With PET-OMat-S (machine-learned potential), we obtain for Mg2Zn2S3Se (P3m1) (on the lattice of Cd2Zn2S3Se) a second-order elastic constant C44 of 18.92 GPa, a Poisson's ratio (Voigt–Reuss–Hill average) of 0.274, a polycrystalline P-wave velocity of 4.898 km/s, a polycrystalline transverse sound velocity of 2.734 km/s and a Debye temperature ΘD from the average sound velocity of 314.3 K.
Calculations on MgCo4O5 (R3m) with MACE-MPA-0 (machine-learned potential) yield a second-order elastic constant C44 of 38.64 GPa.
With MACE-MPA-0 (machine-learned potential), we obtain for CdMnTe2 (#166) a second-order elastic constant C44 of 18.94 GPa, a highest Gamma-point phonon wavenumber of the calculated cell of 159.8 1/cm, a Poisson's ratio (Voigt–Reuss–Hill average) of 0.324, a polycrystalline P-wave velocity of 3.305 km/s, a polycrystalline transverse sound velocity of 1.686 km/s and a Debye temperature ΘD from the average sound velocity of 188.0 K.
With DFT (PBEsol), we obtain for CsGeCl3 (R3m) a second-order elastic constant C44 of 13.33 GPa and a Poisson's ratio (Voigt–Reuss–Hill average) of 0.193.
With MACE-MPA-0 (machine-learned potential), we obtain for Sr2RuNbO6 (P4/mmm) a second-order elastic constant C44 of 55.48 GPa, a Poisson's ratio (Voigt–Reuss–Hill average) of 0.315, a polycrystalline P-wave velocity of 6.425 km/s, a polycrystalline transverse sound velocity of 3.339 km/s and a Debye temperature ΘD from the average sound velocity of 469.2 K.
Calculations on CdSe3Te3Zn5 (#156) with PET-OMAD-S+D3(BJ) (machine-learned potential) yield a second-order elastic constant C44 of 17.58 GPa, a Poisson's ratio (Voigt–Reuss–Hill average) of 0.334, a polycrystalline P-wave velocity of 3.824 km/s, a polycrystalline transverse sound velocity of 1.907 km/s and a Debye temperature ΘD from the average sound velocity of 217.5 K.
With PET-OMat-S+D3(BJ) (machine-learned potential), we obtain for A-type scandium(III) oxide a second-order elastic constant C44 of 92.86 GPa.
With PET-OMat-S (machine-learned potential), we obtain for Ni6TaW (#187) a second-order elastic constant C44 of 75.03 GPa.
Calculations on Al3P2As (P3m1) with PET-OMAD-S (machine-learned potential) yield a second-order elastic constant C44 of 34.99 GPa.
Experiment gives Al2Ru (orthorhombic TiSi2 type, Fddd) a Debye temperature of 520 K (ceramic, from elastic constants, ultrasonic pulse echo). With DFT (PBE), we obtain for Al2Ru (#139) a second-order elastic constant C44 of 162.4 GPa, a Poisson's ratio (Voigt–Reuss–Hill average) of 0.207, a polycrystalline P-wave velocity of 7.312 km/s, a polycrystalline transverse sound velocity of 4.442 km/s and a Debye temperature ΘD from the average sound velocity of 605.4 K.
With MACE-MPA-0 (machine-learned potential), we obtain for ordered HgGa0.5Al0.5O2 (#164) a second-order elastic constant C44 of 13.24 GPa.
Calculations on BaCaMg2O4 (P4/mmm) with MACE-MPA-0 (machine-learned potential) yield a second-order elastic constant C44 of 10.22 GPa.
Calculations on BSiW2 (#187) (fixed W2CSi cell) with PET-MAD-S 1.6 (machine-learned potential) yield a second-order elastic constant C44 of 223.9 GPa, a Poisson's ratio (Voigt–Reuss–Hill average) of 0.274, a polycrystalline P-wave velocity of 5.989 km/s, a polycrystalline transverse sound velocity of 3.340 km/s and a Debye temperature ΘD from the average sound velocity of 477.1 K.
With PET-OMat-S (machine-learned potential), we obtain for Al5P4Bi (I-4) a second-order elastic constant C44 of 53.02 GPa.
With Stillinger-Weber (force field), we obtain for S2TeZn3 (#156) a second-order elastic constant C44 of 27.21 GPa.
Calculations on GaPbTi6 (#187) with PET-OMat-S (machine-learned potential) yield a second-order elastic constant C44 of 41.60 GPa.